DFT results

Compound	Space group	Case	Theory	Remark	Result	expt.
LiCo2GaS4	I-42m, No. 121	-	PBEsol+SOC	-	maximum atom-resolved spin moment 2.046 μ_B; max. abs. orbital moment on a single atom 0.153 μ_B	-
CoCu5	P4/mmm, No. 123	+1.5% uniaxial strain along [001]	TASK	doubtful: the run may have ended in a false, metastable or unconverged electronic or spin state	maximum atom-resolved spin moment 2.016 μ_B	-
MnTiF6 (manganese hexafluorotitanate)	Fm-3m, No. 225	-2% uniaxial strain along [111]	HSE06	-	maximum atom-resolved spin moment 4.472 μ_B; strain energy per atom 0.818 meV per atom; stress along the uniaxial loading direction (positive for tension) -0.811 GPa	-
corundum-type chromium(III) oxide	-	-	PBEsol	not the ground state	maximum atom-resolved spin moment 2.561 μ_B	ordered moment = 2.48 μB (for Cr, by spherical neutron polarimetry)
GdGeO	C2/m, No. 12	on the lattice of GdSiO	HSE06	-	maximum atom-resolved spin moment 6.933 μ_B	-
Sc3VO4Br4	Fmm2, No. 42	-	rVV10	-	maximum atom-resolved spin moment 1.592 μ_B	-
monoclinic nickel tungstate	-	-3% biaxial strain in the (100) plane	PBEsol	not the ground state	maximum atom-resolved spin moment 1.516 μ_B; strain energy per atom 16.90 meV per atom; ⟨σ∥⟩ (tension positive) -8.718 GPa	unstrained NiWO4 (P2/c): ordered moment = 2.25 μB (single crystal, for Ni, single-crystal neutron diffraction)
Mn2OSe	Fdd2, No. 43	-	r2SCAN+rVV10	-	maximum atom-resolved spin moment 4.010 μ_B	-
Cd2MnI2Cl4	C2/m, No. 12	-	optB86b-vdW	-	maximum atom-resolved spin moment 4.401 μ_B	-
full-Heusler TiFe2Ge	-	on the lattice of TiFe2Si	BEEF-vdW	-	maximum atom-resolved spin moment 0.000 μ_B	-
NiPtF6	R-3	+0.75% biaxial strain in the (10-10) plane	PBEsol+U	-	maximum atom-resolved spin moment 1.795 μ_B	-
CaFeOTe	P21/m	-	BLYP+U	-	maximum atom-resolved spin moment 3.633 μ_B	-